Simulation summary

Compound & Symmetry & System & Functional & Remark & Result & measured \\
\hline
Tl2PbF6 & P-3m1 & - & r²SCAN+rVV10 & - & heat of formation -2.13 eV per atom & - \\
FeIY & P$\bar{3}$m1, no. 164 & - & r²SCAN & - & ρ 5.50 g cm⁻³; atomization energy per atom 4.04 eV per atom; electronic density of states at the Fermi level N(E$_{F}$) 0.35 per eV per atom & - \\
FeO$_{4}$Pa & I4$_{1}$/amd, no. 141 & - & r²SCAN+U & - & site magnetic moment (max.) 3.75 μ_B; saturation magnetization 0.00 T; E(lowest non-FM order) − E(FM) -16 meV per magnetic atom & - \\
Ni6H & R-3 & - & r²SCAN & - & ρ 8.98 g cm⁻³; energy above the convex hull of competing phases 62 meV per atom; atomization energy per atom 4.26 eV per atom; electronic density of states at the Fermi level N(E$_{F}$) 1.16 per eV per atom & - \\
Ba$_{2}$CrO$_{6}$Ru & P$\bar{3}$m1, no. 164 & - & r²SCAN & - & heat of formation -2.37 eV per atom & - \\
B$_{2}$CoV$_{2}$ & P4/mbm, no. 127 & - & r²SCAN & - & net magnetization 0.48 Bohr magnetons per atom & - \\
CrO$_{3}$V & P$\bar{1}$, no. 2 & - & r²SCAN+U & - & mean atomic volume 10.2 Å³/atom & - \\
O$_{6}$SSb$_{2}$ & P2$_{1}$2$_{1}$2, no. 18 & NM calculation & GGA-PBE & - & ρ 3.94 g cm⁻³; atomization energy per atom 4.33 eV per atom & O6SSb2 (phase not stated): density 4.89 g/cm³ (298 K) \\
AlCsF$_{6}$KLi & F$\bar{4}$3m, no. 216 & - & r²SCAN & - & theoretical minimum direct band gap 8.26 eV & - \\
Co$_{3}$Se$_{4}$Tl$_{2}$ & Ibam, no. 72 & - & r²SCAN & - & mean atomic volume 24.2 Å³/atom & - \\
Cu$_{10}$PaSr & R3m, no. 160 & - & r²SCAN & the magnetic order is undecided & site magnetic moment (max.) 0.11 μ_B; saturation magnetization 0.01 T; magnitude of the spin polarization at the Fermi level 0.0 %; E(lowest non-FM order) − E(FM) 1 meV per magnetic atom & - \\
Li4NbS2Cl3 & R3m & - & HSE06+D3 & - & heat of formation -1.86 eV per atom & - \\
IrLuScZn & P4/nmm, no. 129 & - & r²SCAN & - & B$_{0}$ 121 GPa & - \\
Co$_{2}$InU$_{2}$ & P4/mbm, no. 127 & - & r²SCAN & - & heat of formation -0.07 eV per atom & - \\
At$_{4}$BeIn$_{2}$ & Fddd, no. 70 & - & HSE & - & theoretical band gap 2.44 eV & - \\
LiNbO3-type O$_{3}$PbZn & - & - & r²SCAN & - & ρ 8.72 g cm⁻³; energy above the convex hull of competing phases 11 meV per atom; atomization energy per atom 3.78 eV per atom & - \\
ScSe$_{3}$Y & Pnma, no. 62 & - & r²SCAN+rVV10 & - & ρ 5.48 g cm⁻³; energy above the convex hull of competing phases 43 meV per atom; atomization energy per atom 5.37 eV per atom & - \\
BaSTe$_{2}$ & Cmcm, no. 63 & - & optB86b-vdW & - & ρ 5.47 g cm⁻³; energy above the convex hull of competing phases 138 meV per atom; electronic density of states at the Fermi level N(E$_{F}$) 0.83 per eV per atom & - \\
F$_{6}$LiSb & P$\bar{3}$1c, no. 163 & - & GGA-PBE & - & ρ 3.57 g cm⁻³; energy above the convex hull of competing phases 13 meV per atom; atomization energy per atom 3.90 eV per atom & - \\
F$_{2}$OTl$_{2}$ & Pnma, no. 62 & - & HSE & - & theoretical minimum direct band gap 2.42 eV & - \\
Cl$_{5}$K$_{3}$Rb & C2/m, no. 12 & - & r²SCAN & - & theoretical minimum direct band gap 3.13 eV & - \\
CuNBr & P-3m1 & - & r²SCAN+D3 & - & net magnetization 0.00 Bohr magnetons per atom & - \\
Ga3PSe3 & C2221 & - & r²SCAN & - & optical dielectric constant calculated with r2SCAN 7.63 & - \\
MgSnBr4 & C2/m & - & r²SCAN+rVV10 & - & theoretical band gap 2.52 eV & - \\
TbCo12B6 & R-3m & - & r²SCAN & 4f moments left out & site magnetic moment (max.) 1.35 μ_B; saturation magnetization 0.60 T; magnitude of the spin polarization at the Fermi level 30 %; E(lowest non-FM order) − E(FM) 46 meV per magnetic atom & saturation moment per atom 0.168 μB (4 K, at 2 T) \\
LiTiF4 & I41/a & - & r²SCAN+U & - & heat of formation -3.51 eV per atom & - \\
B$_{2}$Be$_{2}$Ir$_{5}$Mg & Cmmm, no. 65 & - & GGA-PBEsol & - & ρ 14.38 g cm⁻³; electronic density of states at the Fermi level N(E$_{F}$) 0.34 per eV per atom & - \\
V2O5 & I41 & - & r²SCAN & - & mean atomic volume 23.4 Å³/atom & V2O5 (Pmmn): volume 12.65 Å³/atom (diffraction) \\
Cs$_{3}$N$_{3}$Se & P$\bar{4}$2$_{1}$m, no. 113 & compare: mixture & BEEF-vdW against the same mixture & relaxed again to a volume 8% larger than its try's & BEEF-vdW decomposition energy ΔE$_{d}$ (compound minus competing-phase mixture) 35 meV per atom & - \\
Hf$_{2}$O$_{6}$PbSr & Pmn2$_{1}$, no. 31 & - & GGA-PBE & - & net magnetization 0.00 Bohr magnetons per atom & - \\
CdClI$_{2}$Tl & Cmcm, no. 63 & NM calculation & r²SCAN & - & theoretical band gap 2.77 eV & - \\
Fe$_{2}$H$_{5}$Y & P4/nmm, no. 129 & - & r²SCAN & - & net magnetization 0.52 Bohr magnetons per atom & - \\